With rev-vdW-DF2, we obtain for alpha-BiB3O6 [C2] an atomic volume of 11.3 Å^3/atom. When it is measured, the volume is 11.13 Å³/atom (diffraction).